With SCAN+rVV10, we obtain for Ca2GeTe2F2 (P-4m2) an electron band mass of 1.63 mₑ.
With HSE06, we obtain for TaNb2RuN4 (No. 25) an electronic DOS in a window of about ±0.2 eV centered on the Fermi energy of 0.189 states/eV per atom.
With r2SCAN, we obtain for rock-salt gallium nitride (No. 225) (-1% uniaxial strain along [001]) a volume of 9.4 Å3/atom. Measurements on unstrained GaN (P63mc) find a volume of 11.52 Å³/atom (diffraction).
Calculations on RhNiAl2 (No. 123) with SevenNet-l3i5 (machine-learned potential) yield a volume of 13.0 Å3/atom.
Calculations on Al2SeSCl2 (No. 6) with r²SCAN+D3(BJ) yield a volume of 24.5 Å3/atom.
With PET-OMat-S (machine-learned potential), we obtain for Ta3TiW2C3 (No. 156) a lowest optical phonon frequency at Γ (imaginary shown as negative) of 47.17 cm⁻¹.
Calculations on SrLa2HfO6 (No. 146) with HISS (remark: without LO-TO splitting) yield a top zone-centre optical mode of 657 cm⁻¹.
With r2SCAN, we obtain for In3AlP3Sb (No. 160) (+3.38% shear strain between [0001] and [11-20]) a theoretical band gap of 0.00 eV.
Calculations on BaPtBiO6 (No. 149) (-0.5% uniaxial strain along [11-20]) with MACE-MPA-0 (machine-learned potential) yield a lowest optical phonon frequency at Γ (imaginary shown as negative) of 74.36 cm⁻¹.
With r2SCAN, we obtain for Zn4As2IBr (No. 82) (-0.8% biaxial strain in the (100) plane) (remark: without LO-TO splitting) a top zone-centre optical mode of 298 cm⁻¹.
Calculations on SrGa4S7 (No. 15) with r2SCAN yield a volume of 24.6 Å3/atom.
Calculations on Y3AlO (Pm-3m) with HSE12s yield a theoretical band gap of 0.00 eV.
Calculations on MgHg3S4 (No. 156) with r²SCAN+D3(BJ) yield a volume of 24.8 Å3/atom.
Calculations on Li4Se3S (P3m1) (+3.6% shear strain between [0001] and [11-20]) with MACE-MPA-0 (machine-learned potential) yield a lowest optical phonon frequency at Γ (imaginary shown as negative) of 23.75 cm⁻¹.
Calculations on Ba2CN2Cl2 (No. 12) with PBEsol yield a lowest optical phonon frequency at Γ (imaginary shown as negative) of 67.01 cm⁻¹, an average high-frequency dielectric constant of 3.261, an orientation-averaged phonon thermal conductivity at 300 K of 3.139 W/(m K), a mean phonon thermal conductivity κph at 300 K, excluding phonon-isotope scattering of 3.155 W/(m K) and a directionally averaged long-wavelength refractive index of 1.806.
With HSE06, we obtain for W2Mo2SSe7 (No. 156) (remark: doubtful: it includes the strain energy of another functional's geometry) a ΔEf of -0.70 eV/atom.